PBEsol predicts that cubic Cs2PdF6 (No. 225) (+2% strain applied along the [111] axis) has a calculated direct band gap of 2.323 eV.

GFN1-xTB (tight binding) predicts that trigonal AlB3N3P (No. 156) has a calculated band gap of 0.00 eV.

HSE06@PBE predicts that a two-dimensional (2D) nanosheet of ordered In0.5Ga0.5S0.25Se0.75 (+1.5% equibiaxial in-plane strain) (remark: doubtful) has an electron affinity (EA) of 4.06 eV.

HSEsol predicts that SrBiFeMnO6 (R3) has a highest spin magnetic moment among all atomic sites of 4.135 μ_B.

PBEsol gives orthorhombic Pb2ZrSnO6 (No. 38) an average volume per atom of 14.1 Å³/atom.

PET-OMat-S (machine-learned potential) predicts that monoclinic InB5P6 (No. 8) has a formation enthalpy of -0.11 eV atom⁻¹.

SevenNet-l3i5 (machine-learned potential) gives tetragonal LuYAl2O6 (No. 123) (remark: without LO-TO splitting) a maximum zone-center phonon frequency (no LO-TO splitting) of 806 1/cm.

PBEsol predicts that a two-dimensional (2D) nanosheet of SnO (-2% equibiaxial in-plane strain) has an electron affinity (EA) of 2.64 eV.

PBEsol gives orthorhombic ScBSb2 (No. 38) a theoretical density of 6.027 g/cm^3, an average nearest-neighbor distance of 2.396 Å, a length of lattice vector a of 20.16 Å, a unit-cell edge length b of 5.602 Å, a length of lattice vector c of 5.843 Å and an avg. 1NN shell distance (Sb site) of 2.265 Å.

PET-OMat-S (machine-learned potential) gives monoclinic Bi4Ti3O12 (No. 12) ((001) biaxial strain, ε = +0.8%) an energy relative to the unstrained structure of 0.878 meV/atom and an average in-plane stress (tensile positive) of 1.266 GPa.

LDA predicts that orthorhombic Al3P2As (No. 44) (+2.4% (001) biaxial strain, out-of-plane dimension fixed) has an average nearest-neighbor distance of 2.406 Å, a smallest first-neighbour distance of phosphorus of 2.394 Å and a longest P–neighbour distance in the first coordination sphere of 2.406 Å.

PET-OMAD-S (machine-learned potential) predicts that rhombohedral Si7Ge3Sn4 (No. 160) ((10-10) biaxial strain, ε = +2%) has an average volume per atom of 24.8 Å³/atom.

PBEsol predicts that 4H-SiC has a hole effective mass (harmonic mean over directions) of 0.620 m₀. As measured, SiC (P63mc) has a hole mass of 1 m_e (4H, 300 K).

SevenNet-0 (machine-learned potential) predicts that rhombohedral AuScF4 (No. 166) has a c11 of 92.95 GPa, a c12 of 133.1 GPa, a c13 of 85.37 GPa, a c33 of 137.8 GPa and a c44 of -299.5 GPa.

PBEsol gives rhombohedral CdGeP2 (No. 160) an average volume per atom of 22.7 Å³/atom. As measured, CdGeP2 (I-42d) has a volume of 22.15 Å³/atom (diffraction).

MACE-MPA-0 (machine-learned potential) predicts that β-Fe2PO5 (-0.8% strain applied along the [001] axis) has an energy relative to the unstrained structure of 0.336 meV/atom and a σ (uniaxial, tension positive) of -1.146 GPa.